At the LDA (VWN) level, NiTiSi2 in P4/mmm (+1% isotropic strain within the (001) plane) shows a density of states within about 0.2 eV of the Fermi level of 0.462 states/eV per atom and a mean Fermi velocity of 4.357 10⁵ m/s. At the DFT (PBEsol) level, cubic BaZrO3 in Pm-3m (-0.75% biaxial strain in the (001) plane) shows a theoretical band gap of 3.1 eV. Experimentally, unstrained BaZrO3 (perovskite, Pm-3m) has a band gap of 5.0 eV (powder, optical spectroscopy). According to PW91, WO2Te in P4/mmm has a density of states within about 0.2 eV of the Fermi level of 0.139 states/eV per atom. At the DFT (PBEsol) level, Mo2WC3 in P-6m2 shows a density of states within about 0.4 eV of the Fermi level of 0.205 states/eV per atom. According to DFT (PBEsol), α-cristobalite silicon(IV) oxide in P41212 has a theoretical smallest direct gap of 5.636 eV. In the lab, SiO2 (P42/mnm) shows an optical gap of 8.75 eV (single crystal, 290 K, optical absorption threshold). At the DFT (r2SCAN) level, Au3In3N2Sb2 in P4mm shows a density of states within about 0.2 eV of the Fermi level of 0.369 states/eV per atom. At the DFT (PBE) level, hcp titanium shows a lattice constant a of 2.938 Å, a lattice constant c of 4.653 Å, a density of 4.569 g/cm³, a mean distance to the nearest neighbour of 2.879 Å and a shortest distance from Ti to another atom of 2.879 Å. In experiments on it, a = 2.95, c = 4.681 Å (α (hcp), XRD) and the density is 4.5 g/cm³ (298 K). At the HSE06+D3(BJ)-ATM level, h-scandium(III) nitride in P63/mmc shows a theoretical band gap of 1.5 eV. When ScN (Fm-3m) is measured, the band gap is 0.9 eV. According to DFT (r2SCAN), Rb2Se5 in P212121 (remark: doubtful: it includes the strain energy of another functional's geometry) has a formation energy of -0.7 eV per atom. According to DFT (PBE), GaSb in F-43m (on the lattice of InSb) has a longitudinal speed of sound in a polycrystal of 3.106 km/s, a transverse speed of sound in a polycrystal of 2.156 km/s and an elastic Debye temperature of 210.9 K. When unstrained GaSb (zincblende, F-43m) is measured, the Debye temperature is 266.1 K (from elastic constants, referred to 0 K). At the DFT (PBE) level, Zn2SSe in P3m1 (-1% isotropic strain within the (0001) plane) shows a lowest optical phonon at the zone centre (negative if imaginary) of 60.30 cm⁻¹. At the DFT-LDA level, magnesium monoxide in P42/mnm shows a volume of 12 Å³ per atom. In the lab, MgO (Fm-3m) shows a volume of 9.34 Å³/atom (296 K, diffraction). According to DFT-LDA, NiPdPt2Si4 in Pm (-1.5% equibiaxial strain in (010), other strain components zero) has a mean distance to the nearest neighbour of 2.339 Å, a shortest distance from Pt to its first shell of neighbours of 2.323 Å and a longest distance from Pt to its first shell of neighbours of 2.808 Å. At the DFT (r2SCAN) level, hexagonal NiSe in P63/mmc shows a volume of 15 Å³ per atom. Experiment gives NiSe (P63/mmc) a volume of 15.51 Å³/atom (diffraction). According to DFT (PBEsol), Hf4CN3 in Pm-3m has a density of 13.82 g/cm³, a mean distance to the nearest neighbour of 2.259 Å, a lattice constant a of 4.519 Å and a mean distance from the Hf site to its 6 nearest neighbours of 2.259 Å. According to DFT (PBE), copper dioxide in Fd-3m (+2% isotropic strain within the (001) plane) has a magnetic moment of 0.3 μB per atom. At the MS2 level, SnSiO4 in P2 shows an electron effective mass of 0.47 electron masses. At the DFT (PBEsol) level, MnRbSb in P4/nmm (-1.5% isotropic strain within the (001) plane) shows a lattice constant a of 4.497 Å, a lattice constant c of 8.708 Å, a density of 4.944 g/cm³, a mean distance to the nearest neighbour of 2.981 Å, a shortest distance from Sb to its first shell of neighbours of 2.709 Å and a longest distance from Sb to its first shell of neighbours of 2.709 Å. In experiments on unstrained MnRbSb (P4/nmm), a = 4.733, c = 8.464 Å (diffraction). According to DFT (PBE), FeLiH4 in Cmmm has a density of states within about 0.2 eV of the Fermi level of 0.458 states/eV per atom, a spin polarisation near the Fermi level of -86.69 % and a largest spin moment on one atom of 1.768 μB. According to DFT (PBEsol), a sheet of Sn3HfS8 (under an in-plane biaxial strain of -1%) has a theoretical smallest direct gap of 0.866 eV. According to DFT (PBE), Cs5Cl4I in P4/mmm (remark: without LO-TO splitting) has a highest zone-center phonon of 139 cm⁻¹. According to PET-OMAD-S (machine-learned potential), AgNi2MgGe2 in Pmn21 (+1.12% [100]/[010] shear strain) has an energy relative to the unstrained cell of 0.052 meV/atom and a shear stress of 0.102 GPa. According to DFT (PBEsol), GeSiO4 in Cmmm (remark: doubtful: it includes the strain energy of another functional's geometry) has a formation energy of -2.2 eV per atom. According to DFT (PBEsol), a sheet of Cd2SSe has a mean in-plane Young's modulus of the sheet of 63.71 N/m.